Simulation summary

Task: estimate the r²SCAN result for the (40-3) face of Dy2BC in C2/m.
Answer: vacuum work function 3.11 eV

Task: estimate the Boltzmann equation in PET-MAD, on a structure that the potential relaxed and DFT didn't result for LaZnPO in P4/nmm (temperature: 300).
Answer: direction-averaged lattice thermal conductivity at 300 K from the phonon BTE with a machine-learning interatomic potential 8.33 W m⁻¹ K⁻¹, highest principal lattice thermal conductivity at 300 K from the Peierls–Boltzmann equation with a machine-learned force field 10.52 W m⁻¹ K⁻¹, phonon thermal conductivity κph in the direction where it is lowest, from the Boltzmann equation with an ML potential at 300 K 3.96 W m⁻¹ K⁻¹, MLIP-based Boltzmann-transport lattice thermal conductivity anisotropy (highest/lowest direction) at 300 K 2.66, isotropic average of κl at 300 K in the absence of isotopic disorder (MLFF-based Boltzmann transport calculation) 8.47 W m⁻¹ K⁻¹ and mean relative phonon linewidth at 300 K (BTE, machine-learning potential) 1.81 %

Task: estimate the r2SCAN with the gap of HSE06, with independent particles result for Cu2MgSnSe4 in I-42m.
Answer: film extinction coefficient at 248 nm 1.66 and film n at 248 nm 2.57

As measured, VN (face centred cubic, Fm-3m) has a formation enthalpy of -218 kJ/mol.
Task: estimate the r²SCAN result for WC-type vanadium(III) nitride.
Answer: formation energy -1.35 eV/atom

Task: estimate the r²SCAN result for Ta6W5Ir in C2/m.
Answer: crystallographic density Dx 18.30 g/cm3, decomposition energy (negative if stable) 18 meV per atom, E_coh 8.11 eV/atom and DOS at the Fermi level 0.35 per eV per atom

Q: What does anisotropic Eliashberg theory in r2SCAN give for ScCu2 in I4/mmm?
A: The anisotropic Eliashberg Tc (r2SCAN) is 0.0 K.

Q: What does r²SCAN give for the (100) surface of TaMn2Pd9 in P4/mmm?
A: The E_surf is 1.87 J m⁻².

Task: estimate the r2SCAN, from the optical spectrum result for Ti6Ga2C in P4/mmm.
Answer: conduction-electron plasma energy 2.66 eV

Q: What does r²SCAN give for Ti3WC4 in R-3m?
A: The vF (rms) is 5.76 10⁵ m/s, the plasma energy along the a direction is 4.36 eV, the Drude plasma frequency for E ∥ b is 4.36 eV and the plasma frequency along the c axis is 4.39 eV.

When Sr3Al2O6 (Pa-3) is measured, the refractive index is 1.728 (powder, at 589 nm, grain immersion).
Task: estimate the HSE06, of the electrons alone, at long wavelengths result for tristrontium aluminate (Sr3Al2O6) in P1.
Answer: Δn 0.013 and RI 1.638

Task: estimate the AMSET without the carriers' screening of phonons (r2SCAN's bands fitted to HSE06's, with spin-orbit coupling) result for ordered Mg0.5Hg0.5S in P-4m2.
Answer: fraction of electron scattering due to polar phonons in the pure crystal at 600 K 97 %, ratio of the maximum n-type power factor along the best axis to the worst-axis power factor at the same carrier concentration (AMSET, 600 K) 1.1, peak n-type thermoelectric power factor S²σ at 600 K along the most favorable axis, from AMSET 2.5 μW/(cm K²), electrical conductivity at an electron concentration of 10¹⁹ cm⁻³ and 600 K (AMSET) 59 S/cm and AMSET-calculated mobility at 600 K for an electron concentration of 10¹⁹ cm⁻³ 37 cm² V⁻¹ s⁻¹

Task: estimate the r2SCAN+rVV10 result for the (101) face of Li2ZnSnSe4 in I-4 (remark: may be polar).
Answer: E_surf 0.56 J m⁻²